Calculated properties

HSE06 hybrid DFT predicts that BaGe4O9 (P321, no. 150) has a HSE06 BTE mean free path Λ50 at 50% thermal conductivity accumulation at 300 K of 14.8 nm and a four-phonon scattering rate normalized to the total rate for heat-carrying phonons at 300 K (BTE at the HSE06 level) of 10.1 %.
r2SCAN meta-GGA predicts that the (110) surface of LaMoO4 (P21/c) (remark: perhaps lowered by a distortion) has a surface energy of 0.73 J/m2.
r2SCAN meta-GGA predicts that MgCd2Se3 (magnesium cadmium selenide) (Imm2, no. 44) has a r2SCAN phonon thermal conductivity in the a direction at 300 K from Boltzmann transport theory of 6.14 W/(m·K), a r2SCAN lattice thermal conductivity κL in the b direction at 300 K from the phonon Boltzmann equation of 4.74 W/(m·K), a lattice thermal conductivity κL in the c direction at 300 K from the phonon BTE with the r2SCAN functional of 5.62 W/(m·K), a phonon mean free path at which the normalized cumulative κL reaches 0.5 (BTE with r2SCAN, T = 300 K) of 135.4 nm, a r2SCAN-BTE orientationally averaged lattice thermal conductivity at 300 K in the isotopically pure limit of 5.61 W/(m·K) and a four-phonon scattering fraction for heat-carrying modes at 300 K from the Boltzmann transport equation with r2SCAN of 18.8 %.
r2SCAN with independent particles and G0W0's gap, where absorption reaches 1 per μm predicts that Sr2TmNbO6 (strontium thulium niobium oxide) (Imm2, no. 44) (gap: G0W0, wavelength: 193, thickness: 500) (remark: 0.34 eV above the gap) has an absorption onset (α = 1 μm⁻¹) of 5.48 eV.
r2SCAN+U predicts that Cu2CoSiO5 (C2/m, no. 12) has a ΔEf of -1.67 eV per atom.
a calculation of effective masses (r2SCAN on HSE06's structure, without spin-orbit coupling) gives yavapaiite-type BaGe(PO4)2 a separation ΔE between the top valence band and the next lower band at the hole band edge of 0.22 eV.
Boltzmann equation in r2SCAN gives Ho2C2Te (C2/m, no. 12) (temperature: 300, grain: 1) a mean phonon Γ/ω at 300 K (r2SCAN BTE) of 1.56 % and a relative coherence contribution to the lattice thermal conductivity at 300 K (BTE, r2SCAN) of 1.00 %.
r2SCAN+U gives Li2CoO2 (lithium cobalt oxide) (P-3m1, no. 164) an average volume per atom of 8.6 Å3/atom.
r2SCAN meta-GGA gives the (11-21) face of ScInO3 (scandium indium oxide) (P63cm, no. 185) a surface energy of 1.17 J/m2.
r2SCAN meta-GGA gives the Sc-Mg-Au compound Sc3MgAu4 (R-3m, no. 166) a calculated density of 10.36 g/cm³, a ΔE vs. competing phases of -5 meV per atom and a density of states at the Fermi energy of 0.47 per eV per atom.
r2SCAN meta-GGA gives the (131) surface of Sc6SiS5 (C2/m) a surface energy of 0.69 J/m2.
DFT (PBEsol) predicts that BaBe13 (Fm-3c) has a calculated density of 2.89 g/cm³, a ΔE vs. competing phases of 25 meV per atom and a density of states at the Fermi energy of 0.13 per eV per atom.
r2SCAN meta-GGA predicts that orthorhombic BaSi2 (Pnma) has a ΔEf of -0.46 eV per atom. Experimentally, it has a formation enthalpy of -140 kJ/mol, or -0.484 eV/atom (powder, Knudsen effusion vapour pressures).
r2SCAN meta-GGA predicts that the (0 1 0) face of Sc2AlB2 (scandium aluminum boride) (Cmmm, no. 65) has a surface energy of 1.58 J/m2.
r2SCAN+rVV10 predicts that Na2CdSnS4 (sodium cadmium tin sulfide) (I-4, no. 82) has a magnetization M of 0.00 μ_B/atom.
AMSET, without screening, in r2SCAN with spin-orbit coupling predicts that ordered In0.5Al0.5Sb (P-4m2, no. 115) (temperature: 600, carriers: electrons, doping: 19) has an AMSET-predicted Seebeck coefficient α at 600 K for 10¹⁹ cm⁻³ electron doping of -272 μV/K.